Task: estimate the PBE result for Ta3NbO10 (space group Pm).
Answer: computed E_gap 2.07 eV

Task: estimate the revTPSS result for HTaO3 (space group R-3).
Answer: computed E_gap 2.81 eV
When HTaO3 (phase not stated) is measured, the optical gap is 4.7 eV (powder, described as N-doped, UV-vis diffuse reflectance).

Q: What does GLLB-SC give for MgCd2Se3 (space group Cmc21) (on the lattice of MgCd2S3)?
A: The computed E_gap is 2.89 eV.

Q: What does PBEsol give for ZrSi3C2Ge2 (space group No. 8)?
A: The computed E_gap is 0.00 eV.

Task: estimate the HSE06@PBE result for YLuAl2O6 (space group No. 164) (-0.8% biaxial strain parallel to (0001)).
Answer: computed E_gap 5.43 eV

Task: estimate the HSE06@PBE result for K5AuAs2 (space group No. 194) (+0.8% biaxial strain parallel to (10-10)).
Answer: computed E_gap 0.97 eV

Q: What does r²SCAN+D3(BJ) give for AlB3As4 (space group No. 44)?
A: The computed E_gap is 0.00 eV.

Q: What does GW (G0W0@PBE) give for ordered Sc0.5Ga0.5N (space group No. 156) (with the lattice vectors of ScInN2)?
A: The computed E_gap is 1.80 eV.

Task: estimate the r2SCAN result for SrAl2ZrO6 (space group I-42m).
Answer: computed E_gap 3.24 eV

Task: estimate the PBE result for B2 CaCd (space group Pm-3m) (on the lattice of CaIn).
Answer: computed E_gap 0.00 eV

Task: estimate the HSE06@PBE result for Cs2Sr2Cl3Br3 (space group No. 115).
Answer: computed E_gap 5.79 eV

Task: estimate the PBEsol+SOC result for Sr (space group No. 229) (+1.6% biaxial strain parallel to (001)).
Answer: computed E_gap 0.00 eV
Experimentally, unstrained Sr (Fm-3m) has a band gap of 0 eV (a metal, no gap).

Task: estimate the HSE06@PBE result for LiNbO3-type ZnGeO3 (+2% biaxial strain parallel to (10-10)).
Answer: computed E_gap 2.67 eV

Q: What does r2SCAN give for LiLaSb2O7 (space group No. 119)?
A: The computed E_gap is 0.72 eV.

Q: What does revPBE give for Ga4TeSe2S (space group No. 156)?
A: The computed E_gap is 0.44 eV.

Q: What does PBE0@PBE give for otavite (CdCO3)?
A: The computed E_gap is 5.18 eV.